AM05 predicts that gold has an elastic stiffness c44 of 38.69 GPa, a ν_H of 0.429, a polycrystalline P-wave velocity of 3.286 km/s, a v_t (polycrystal) of 1.159 km/s and a Debye characteristic temperature from elastic data of 152.8 K. When Au (Fm-3m) is measured, the C44 is 42 GPa (fcc), the Poisson's ratio is 0.42 (fcc, as drawn), the longitudinal speed of sound is 3280 m/s, or 3.28 km/s (fcc, 293 K), the transverse speed of sound is 1.2 km/s (approximate) and the Debye temperature is 162 K (0 K, from elastic constants).

PBEsol gives C5Si3Ti2 [P3m1, no. 156] (+1% [0001] uniaxial strain) an energy relative to the unstrained structure of 1.089 meV per atom and a σ (uniaxial, tension positive) of 3.079 GPa.

PBE gives rhombohedral BiFeO3 [R3c] a highest spin magnetic moment among all atomic sites of 3.522 μB. Measurements on BiFeO3 (R3c) find an ordered moment of 3.7 μB (perovskite, for Fe, neutron diffraction).

PBEsol gives a nanosheet of tungsten titanium telluride WTiTe4 a DOS within ~0.2 eV of E_F of 0.742 states/eV per atom.

r2SCAN predicts that the aluminum scandium oxide AlScO3 [Pm-3m, no. 221] has a ΔE_f of -3.15 eV/atom.

PET-OMAD-S (machine-learned potential) gives C3Ge3Si5Sn [P3m1, no. 156] a mean atomic volume of 16.2 Å³/atom.

PBEsol predicts that YBiIn2O6 [P-3m1] has an electron effective mass m* of 0.45 m0.

PBEsol predicts that AuAl2 [P-3m1] (remark: doubtful) has a Fermi-surface average of v_F of 10.05 10⁵ m/s.

rev-vdW-DF2 gives hafnium disulfide [P-3m1, no. 164] (in the unit cell of NbS2) a DOS within ~0.2 eV of E_F of 0.118 states/eV per atom.

LDA predicts that the lead hafnium titanium oxide Pb2HfTiO6 [Pmm2, no. 25] (remark: doubtful: it includes the strain energy of another functional's geometry) has a ΔE_f of -2.69 eV/atom.

BLYP gives KLaNb2Se6 [P4/mmm] (remark: doubtful: it includes the strain energy of another functional's geometry) a ΔE_f of -1.10 eV/atom.

r2SCAN gives L12 AuCu3 [Pm-3m] (+1% uniaxial strain along [001]) (remark: without LO-TO splitting) a maximum zone-center phonon frequency (no LO-TO splitting) of 222 cm⁻¹.

PBEsol predicts that C3N4Nb5V2 [Imm2, no. 44] (-1.2% biaxial strain parallel to (001)) has a mean atomic volume of 10.0 Å³/atom.

MACE-MPA-0+D3(BJ) (machine-learned potential) gives cubic BaTiO3 [Pm-3m] (started as Pmmm) a ΔE relative to Pm-3m of 0.00 meV per atom.

r2SCAN+D3(BJ) predicts that indium monotelluride [P63/mmc, no. 194] has a bulk modulus B of 23 GPa. Experimentally, InTe (I4/mcm) has a bulk modulus of 28.7 GPa (high-pressure diffraction).

LAK gives K2AuMnF6 [Fm-3m] (on the lattice of K2AgMnF6) a net spin moment of 0.40 μB/atom.

PBE+D3(BJ) gives Co5SbO12 [C2/m] a net spin moment of 0.22 μB/atom.

PBE0@PBE gives zinc-blende SiGe [F-43m] a calculated minimum direct energy gap of 3.148 eV.

vdW-DF-cx gives the tantalum vanadium sulfide TaVS5 [Amm2, no. 38] a ΔE_f of -0.69 eV/atom.

optB88-vdW predicts that Cu2STe [Cm, no. 8] has a calculated E_g of 0.00 eV.

PET-MAD-S 1.6 (machine-learned potential) gives AsGa2N [P3m1, no. 156] a ΔE_f of -0.20 eV/atom.

PBEsol predicts that CsCl-type ruthenium aluminide (-1.5% biaxial strain parallel to (111)) (remark: without LO-TO splitting) has a maximum zone-center phonon frequency (no LO-TO splitting) of 347 cm⁻¹.

SevenNet-0 (machine-learned potential) gives intermetallic Lu2Ni2In [P4/mbm, no. 127] a mean atomic volume of 19.0 Å³/atom.

MACE-MPA-0 (machine-learned potential) gives intermetallic PtTi2 [Fm-3m, no. 225] a polycrystalline shear modulus in the Voigt-Reuss-Hill approximation of 25.40 GPa, an E_Hill of 70.83 GPa, an elastic stiffness c11 of 146.2 GPa, an elastic stiffness c12 of 94.69 GPa and an elastic stiffness c44 of 25.17 GPa.